Computed values

Task: estimate the r2SCAN+rVV10 result for CsSnIBr2 in P4/mbm, no. 127.
Answer: density-of-states mass of the electrons 0.38 mₑ, electron mass in the lightest direction 0.05 mₑ, electron mass in the heaviest direction 1.22 mₑ, electrons' distance to the next band at their edge 0.48 eV, density-of-states mass of the holes 0.10 mₑ and hole mass in the lightest direction 0.05 mₑ

Q: What does r2SCAN+rVV10 give for IrSCl in Pmmn, no. 59?
A: The density-of-states mass of the electrons is 2.13 mₑ, the electron mass in the lightest direction is 0.07 mₑ, the electron mass in the heaviest direction is 15.81 mₑ, the electrons' distance to the next band at their edge is 0.35 eV, the density-of-states mass of the holes is 0.46 mₑ and the hole mass in the lightest direction is 0.06 mₑ.

Q: What does r2SCAN+rVV10 give for CrSiTe3 in R-3?
A: The density-of-states mass of the electrons is 1.05 mₑ, the electron mass in the lightest direction is 0.38 mₑ, the electron mass in the heaviest direction is 0.82 mₑ, the electrons' distance to the next band at their edge is 0.71 eV, the density-of-states mass of the holes is 1.57 mₑ and the hole mass in the lightest direction is 0.40 mₑ.

Q: What does r2SCAN+rVV10 give for AlSiS3 in C2/m, no. 12?
A: The density-of-states mass of the electrons is 2.67 mₑ, the electron mass in the lightest direction is 0.35 mₑ, the electron mass in the heaviest direction is 1.89 mₑ, the electrons' distance to the next band at their edge is 0.16 eV, the density-of-states mass of the holes is 2.91 mₑ and the hole mass in the lightest direction is 0.78 mₑ.

Q: What does DFT-r2SCAN give for NaZnP in P4/nmm, no. 129?
A: The density-of-states mass of the electrons is 0.50 mₑ, the electron mass in the lightest direction is 0.19 mₑ, the electron mass in the heaviest direction is 4.49 mₑ, the electrons' distance to the next band at their edge is 0.48 eV, the density-of-states mass of the holes is 2.06 mₑ and the hole mass in the lightest direction is 0.32 mₑ.

Q: What does DFT-r2SCAN give for Cu2SnS2 in P-3m1, no. 164?
A: The density-of-states mass of the electrons is 0.147 mₑ, the electron mass in the lightest direction is 0.13 mₑ, the electron mass in the heaviest direction is 0.265 mₑ, the electrons' distance to the next band at their edge is 1.91 eV, the density-of-states mass of the holes is 1.043 mₑ and the hole mass in the lightest direction is 0.313 mₑ.

Q: What does r2SCAN+D4 give for 2H-MoSe2 in P63/mmc, no. 194?
A: The density-of-states mass of the electrons is 2.85 mₑ, the electrons' least distance to the next band, among the states near their edge is 0.00 eV, the electron mass in the lightest direction is 0.58 mₑ, the electron mass in the heaviest direction is 6.72 mₑ, the electrons' distance to the next band at their edge is 0.03 eV and the density-of-states mass of the holes is 0.92 mₑ.
In experiments on MoSe2 (1H monolayer, P63/mmc), the electron mass is 0.8 m_e (monolayer, temperature dependence of Shubnikov-de Haas oscillation amplitude).

Task: estimate the r2SCAN+rVV10 result for perovskite BaHfS3.
Answer: density-of-states mass of the electrons 0.47 mₑ, electron mass in the lightest direction 0.25 mₑ, electron mass in the heaviest direction 0.57 mₑ, electrons' distance to the next band at their edge 0.07 eV, density-of-states mass of the holes 1.96 mₑ and hole mass in the lightest direction 1.38 mₑ

Task: estimate the DFT-r2SCAN result for demicheleite-(Cl) (BiSCl) in Pnma, no. 62.
Answer: density-of-states mass of the electrons 1.14 mₑ, electron mass in the lightest direction in r2SCAN 0.32 mₑ, electron mass in the heaviest direction 1.78 mₑ, electrons' distance to the next band at their edge 0.48 eV, density-of-states mass of the holes 1.53 mₑ and hole mass in the lightest direction 0.52 mₑ

Task: estimate the r2SCAN+D4 result for WSe4 in Cm, no. 8.
Answer: density-of-states mass of the electrons 0.69 mₑ, electrons' least distance to the next band, among the states near their edge 0.21 eV, electron mass in the lightest direction 0.34 mₑ, electron mass in the heaviest direction 1.15 mₑ, electrons' distance to the next band at their edge 0.34 eV and density-of-states mass of the holes 2.27 mₑ

Task: estimate the DFT-r2SCAN result for CaLa2SnO6 in R-3, no. 148.
Answer: density-of-states mass of the electrons 0.80 mₑ, electron mass in the lightest direction 0.66 mₑ, electron mass in the heaviest direction 1.04 mₑ, electrons' distance to the next band at their edge 0.12 eV, density-of-states mass of the holes 3.15 mₑ and hole mass in the lightest direction 1.29 mₑ

Task: estimate the DFT-r2SCAN result for monoclinic LaBiOS2.
Answer: density-of-states mass of the electrons 0.86 mₑ, electron mass in the lightest direction 0.15 mₑ, electron mass in the heaviest direction 11.95 mₑ, electrons' distance to the next band at their edge 0.15 eV, density-of-states mass of the holes 0.95 mₑ and hole mass in the lightest direction 0.17 mₑ

Q: What does DFT-r2SCAN give for Ba9HfSn8O27 in R-3, no. 148?
A: The density-of-states mass of the electrons is 0.25 mₑ, the electron mass in the lightest direction is 0.25 mₑ, the electron mass in the heaviest direction is 0.25 mₑ, the electrons' distance to the next band at their edge is 3.32 eV, the density-of-states mass of the holes is 6.54 mₑ and the hole mass in the lightest direction is 2.03 mₑ.

Q: What does DFT-r2SCAN give for alpha-CsPbI3?
A: The density-of-states mass of the electrons is 0.772 mₑ, the electron mass in the lightest direction is 0.216 mₑ, the electron mass in the heaviest direction is 0.216 mₑ, the electrons' distance to the next band at their edge is 0.00 eV, the density-of-states mass of the holes is 0.161 mₑ and the hole mass in the lightest direction is 0.172 mₑ.

Task: estimate the DFT-r2SCAN result for Pb2InTaO6 in R3, no. 146.
Answer: density-of-states mass of the electrons 0.83 mₑ, electron mass in the lightest direction 0.37 mₑ, electron mass in the heaviest direction 0.41 mₑ, electrons' distance to the next band at their edge 1.21 eV, density-of-states mass of the holes 4.96 mₑ and hole mass in the lightest direction 1.33 mₑ

Task: estimate the r2SCAN+D4 result for 1T-Sc2CCl2 in P-3m1, no. 164.
Answer: density-of-states mass of the electrons 2.11 mₑ, electrons' least distance to the next band, among the states near their edge 2.93 eV, electron mass in the lightest direction 0.45 mₑ, electron mass in the heaviest direction 3.77 mₑ, electrons' distance to the next band at their edge 3.09 eV and density-of-states mass of the holes 4.21 mₑ

Q: What does DFT-r2SCAN give for Sn2Te3I4 in P-3m1, no. 164?
A: The density-of-states mass of the electrons is 0.38 mₑ, the electron mass in the lightest direction is 0.22 mₑ, the electron mass in the heaviest direction is 3.99 mₑ, the electrons' distance to the next band at their edge is 0.52 eV, the density-of-states mass of the holes is 5.70 mₑ and the hole mass in the lightest direction is 1.22 mₑ.

Task: estimate the DFT-r2SCAN result for 2H-WSeS in P63mc.
Answer: density-of-states mass of the electrons 1.71 mₑ, electron mass in the lightest direction 0.49 mₑ, electron mass in the heaviest direction 0.55 mₑ, electrons' distance to the next band at their edge 0.83 eV, density-of-states mass of the holes 0.75 mₑ and hole mass in the lightest direction 0.68 mₑ

Task: estimate the r2SCAN+rVV10 result for brucite Mg(OH)2 in P-3m1, no. 164.
Answer: density-of-states mass of the electrons 0.45 mₑ, electron mass in the lightest direction 0.44 mₑ, electron mass in the heaviest direction 0.50 mₑ, electrons' distance to the next band at their edge 3.90 eV, density-of-states mass of the holes 7.39 mₑ and hole mass in the lightest direction 3.57 mₑ

Task: estimate the r2SCAN+rVV10 result for SbTeI in R3m, no. 160.
Answer: density-of-states mass of the electrons 0.39 mₑ, electron mass in the lightest direction 0.30 mₑ, electron mass in the heaviest direction 0.70 mₑ, electrons' distance to the next band at their edge 0.50 eV, density-of-states mass of the holes 1.43 mₑ and hole mass in the lightest direction 0.51 mₑ

Task: estimate the r2SCAN+rVV10 result for Bi2Mn2Te5 in P-3m1.
Answer: density-of-states mass of the electrons 0.95 mₑ, electron mass in the lightest direction 0.25 mₑ, electron mass in the heaviest direction 0.65 mₑ, electrons' distance to the next band at their edge 0.36 eV, density-of-states mass of the holes 0.90 mₑ and hole mass in the lightest direction 0.42 mₑ

Task: estimate the r2SCAN+D4 result for Bi(OH)S in P21, no. 4.
Answer: density-of-states mass of the electrons 0.36 mₑ, electrons' least distance to the next band, among the states near their edge 1.42 eV, electron mass in the lightest direction 0.20 mₑ, electron mass in the heaviest direction 0.57 mₑ, electrons' distance to the next band at their edge 1.67 eV and density-of-states mass of the holes 0.91 mₑ

Q: What does r2SCAN+rVV10 give for Cu3TaTe4 in P-43m, no. 215?
A: The density-of-states mass of the electrons is 2.35 mₑ, the electron mass in the lightest direction is 1.00 mₑ, the electron mass in the heaviest direction is 1.00 mₑ, the electrons' distance to the next band at their edge is 0.52 eV, the density-of-states mass of the holes is 1.19 mₑ and the hole mass in the lightest direction is 0.57 mₑ.

Q: What does DFT-r2SCAN give for KNbO2 in P63/mmc, no. 194?
A: The density-of-states mass of the electrons is 3.41 mₑ, the electron mass in the lightest direction is 0.49 mₑ, the electrons' distance to the next band at their edge is 0.00 eV, the density-of-states mass of the holes is 0.72 mₑ, the hole mass in the lightest direction is 0.49 mₑ and the hole mass in the heaviest direction is 1.84 mₑ.